CuNiTe2 [P-3m1] / the learned potential PET-OMATPES, at its own relaxed structure and not DFT's / volume in a learned potential, at its own relaxed structure 19.38 Å³ per atom / formation energy in a learned potential, at its own relaxed structures -0.088 eV per atom / energy above rivals in a learned potential, at its own relaxed structures 95 meV per atom
monoclinic MnP4Si2 [Cm, No. 8] / DFT-r2SCAN / bulk modulus 115 GPa
tetragonal NbCu4 intermetallic [I-4, No. 82] / DFT-r2SCAN / volume 13 Å³/atom
cubic W [Pm-3n, No. 223] / DFT-r2SCAN / magnetic moment 0.0 μB/atom
tetragonal Ba2Y2S5 (barium yttrium sulfide) [I4/mmm, No. 139] / DFT-r2SCAN / calculated band gap 0.5 eV
monoclinic RuIrO3 (ruthenium iridium oxide) [Pm, No. 6] / DFT-r2SCAN / formation energy -0.9 eV/atom
Si3BP5 [Cm] / r²SCAN+rVV10 / formation energy -0.2 eV/atom
HfSn2 [Cmcm] / DFT-r2SCAN / calculated band gap 0.0 eV
triclinic Bi2MoO5 (bismuth molybdenum oxide) [P1, No. 1] / r²SCAN+rVV10 / formation energy -1.7 eV/atom
tetragonal CuFeMnRuTi2 [P4/nmm, No. 129] / DFT-r2SCAN (remark: the magnetic order is undecided) / largest atomic moment 3.65 μB / lead of parallel spins over the best other order -152 meV per magnetic atom
monoclinic Bi2Ge2S5 [P21/m, No. 11] / r²SCAN+rVV10 / formation energy -0.3 eV/atom
rhombohedral BaC2 (barium carbide) [R-3m, No. 166] / DFT-r2SCAN (remark: the magnetic order is undecided) / magnetic moment 0.1 μB/atom
monoclinic CaNiSnN2 (calcium nickel tin nitride) [Cc, No. 9] / the learned potential PET-OMATPES, at its own relaxed structure and not DFT's / volume in a learned potential, at its own relaxed structure 14.58 Å³ per atom / formation energy in a learned potential, at its own relaxed structures -0.124 eV per atom / energy above rivals in a learned potential, at its own relaxed structures 376 meV per atom
monoclinic Cu3As2 (copper arsenide) [C2/m, No. 12] / r²SCAN+rVV10 / formation energy 0.0 eV/atom
triclinic CoNiIr3In2 intermetallic [P-1, No. 2] / DFT-r2SCAN / volume 16 Å³/atom
orthorhombic SrMg2Se4 (strontium magnesium selenide) [Immm, No. 71], (010) surface plane / r²SCAN+rVV10 / surface energy 0.4 J/m2
rhombohedral ordered In0.5Al0.5BO3 [R32, No. 155] / DFT-r2SCAN / bulk modulus 198 GPa
Rb2BeC17 [P-62m] / r²SCAN+rVV10 / magnetic moment 0.0 μB/atom
orthorhombic MgNiRuO4 (magnesium nickel ruthenium oxide) [Imma, No. 74] / r²SCAN+U / largest atomic moment 1.65 μB / magnetisation 0.00 T / lead of parallel spins over the best other order -47 meV per magnetic atom
tetragonal Ti6CuGa intermetallic [I4/mmm, No. 139] / DFT-r2SCAN / largest atomic moment 1.00 μB / magnetisation 0.00 T / size of the spin polarisation at Fermi level 2 % / lead of parallel spins over the best other order -48 meV per magnetic atom
Nb3In [P2/m] / DFT-r2SCAN / volume 19 Å³/atom [experiment: Nb3In (Pm-3n): volume = 18.64 Å³/atom (diffraction)]
D1a MoNi4 / DFT-r2SCAN / volume 11 Å³/atom [experiment: volume = 11.66 Å³/atom (diffraction)]
orthorhombic Pd3Sn4 intermetallic [Ibam, No. 72], spin-paired calculation / DFT-r2SCAN / volume 20 Å³/atom
tetragonal K2Cu4Fe2S5 (potassium copper iron sulfide) [I4/mmm, No. 139] / DFT-PBEsol / shear modulus 33 GPa / Young's modulus 83 GPa